Computed values

In3GeBi in P21/m, on the lattice of In3SnBi / HSE06 / theoretical bandgap energy 0.0 eV
Al1 Ga1 Hf6 N2 in Amm2, uniaxial [001] strain of -0.8% / BEEF-vdW / mean density of states in a window of roughly ±0.2 eV centred on E_F 0.488 states/eV per atom / ΔE vs. the undeformed cell 0.602 meV atom⁻¹ / longitudinal stress in uniaxial tension (+) or compression (−) -1.440 GPa
Fe1 Nb1 O6 Sr2 in C2/m, uniaxial [010] strain of -1.2% / HSE06 (remark: not the ground state) / largest atomic spin magnetic moment 4.181 Bohr magnetons / ΔE vs. the undeformed cell 1.453 meV atom⁻¹ / longitudinal stress in uniaxial tension (+) or compression (−) -3.113 GPa
Lu2 O7 Pt2 in Fd-3m, (111) in-plane biaxial strain of -1.2% / r2SCAN / average volume per atom 12 Å^3/atom
PbSn2ZnTe4 in P2/m / PET-OMat-S (machine-learned potential) / formation energy -0.3 eV/atom
α-CF4 in C2/c, at 8 GPa / PBEsol+D3(BJ) / electron effective mass m* 0.80 m₀
Ti4Ru6Bi2SbAs in Cm, -2% biaxial strain in the (001) plane / r2SCAN / average volume per atom 17 Å^3/atom
Fe1 Na1 P2 Ru1 in C2 / r2SCAN / calculated density 5.551 g/cc / mean nearest-neighbor separation 2.368 angstrom / a-axis length 5.531 angstrom / length of lattice vector b 16.55 angstrom / c-axis length 5.488 angstrom / angle between the a and c axes of the conventional cell 120.2 deg
Ag4 Al3 Cu1 in P2/m / vdW-DF-cx / mean density of states in a window of roughly ±0.2 eV centred on E_F 0.256 states/eV per atom
cubic perovskite TlNiF₃, (110) in-plane biaxial strain of -2% / r²SCAN+rVV10 / theoretical bandgap energy 2.7 eV
HfFe4Zr in F-43m / HSE06 / theoretical bandgap energy 0.0 eV
Ga3 In5 Se4 Te4 in P3m1 / r²SCAN+D3(BJ) / electron effective mass m* 0.11 m₀
Nb3CrAl2Ge2 in P3m1 / r2SCAN (remark: not the ground state; doubtful) / formation energy -0.1 eV/atom
Ba2BiNbO6 in R3 / optB88-vdW / theoretical direct band gap 2.877 eV [measured: Ba2BiNbO6 (double perovskite, R-3): smallest direct gap = 3.24 eV (film, UV-vis transmission and reflection)]
Li2CuSbS4 in Pc, +1% biaxial strain in the (001) plane / HSE06 / theoretical direct band gap 2.099 eV / optical transition energy (median) 6.619 eV
Cu1 V7 in I4/mmm / LDA / mean density of states in a window of roughly ±0.2 eV centred on E_F 1.205 states/eV per atom